orthorhombic lanthanum indate (Pnma, No. 62) was studied in PBE+D3, where its calculated lowest direct bandgap equals 2.86 eV.

Within OFR2, C14 Laves phase TiCr2 is found to have a formation enthalpy of -0.06 eV atom⁻¹.

Within r2SCAN meta-GGA, defect chalcopyrite zinc thiogallate (I-4, No. 82) is found to have a calculated lowest direct bandgap of 2.92 eV.

In experiments on Zr2SnC (P63/mmc), the Young's modulus is 178 GPa (211 MAX phase). Within PBE+D3, Zr2SnC MAX phase (P63/mmc) is found to have an aggregate shear modulus of 88.0 GPa, an orientation-averaged Young's modulus of 218 GPa, an aggregate Poisson's ratio of 0.239, an elastic stiffness constant C11 of 243 GPa, an elastic stiffness constant C12 of 66.3 GPa and an elastic stiffness constant C13 of 98.3 GPa.

Within DFT-LDA, chalcocyanite (copper(II) sulfate) is found to have an ε_inf of 11.8.

Experiment gives CeCoIn5 (P4/mmm) a = 4.601, c = 7.54 Å (diffraction). CeCoIn5 (P4/mmm, No. 123) was studied in vdW-DF2, where its a-axis lattice constant equals 4.809 Å and its c equals 7.833 Å.

Measurements on MgS (Fm-3m) find a formation enthalpy of -79.4 kcal/mol, or -1.72 eV/atom (298 K). Within GGA-PBE, rocksalt magnesium sulphide is found to have a formation enthalpy of -1.44 eV atom⁻¹.

In experiments on SiC (F-43m), the zone-centre TO phonon is 793 cm⁻¹ (3C (zincblende), inelastic X-ray scattering). 3C-SiC (F-43m) was studied in vdW-DF3-opt2, where its TO phonon wavenumber at the Brillouin zone centre equals 781 cm^-1.

Experimentally, CeB6 (Pm-3m) has a formation enthalpy of -351.6 kJ/mol (298 K). cerium hexaboride (Pm-3m, No. 221) was studied in rVV10, where its formation enthalpy equals -0.51 eV atom⁻¹.

Experimentally, NiO (Fm-3m) has a band gap of 4.0 eV (NaCl type, approximate experimental value). rocksalt nickel(II) oxide (cell and ions relaxed in r2SCAN+U) was studied in HSE06 hybrid DFT, where its calculated band gap E_g equals 4.47 eV.

As measured, ZrSiS (P4/nmm) has a highest zone-centre phonon of 347 cm⁻¹ (tetragonal PbFCl-type, single crystal, 300 K, Raman spectroscopy). Within PBEsol, harmonic, on the crystal relaxed again in that, zirconium silicon sulfide (P4/nmm, No. 129) (remark: without LO-TO splitting) is found to have an ω_max(Γ) of 364 cm^-1.

Cs3Cu2I5 (Pnma, No. 62) was studied in RPBE (remark: it relaxed far from the starting structure), where its formation enthalpy equals -1.02 eV atom⁻¹.

As measured, IrO2 (P42/mnm) has a volume of 10.68 Å³/atom (diffraction). iridium dioxide (P4_2/mnm, No. 136) was studied in PBE0, where its atomic volume equals 10.4 Å^3/atom.

When InAs (F-43m) is measured, the volume is 27.79 Å³/atom (diffraction). indium(III) arsenide was studied in SCAN, where its atomic volume equals 28.3 Å^3/atom.

Within HSE06, corrected for spin-orbit coupling, CsSbS2 (P2_1/c, No. 14) is found to have a calculated band gap E_g of 2.60 eV.

When BaPd(IO3)4 (P1) is measured, the band gap is 1.97 eV (UV-vis diffuse reflectance). Within r2SCAN, corrected for spin-orbit coupling, BaPd(IO3)4 (P1, No. 1) is found to have a calculated band gap E_g of 2.29 eV.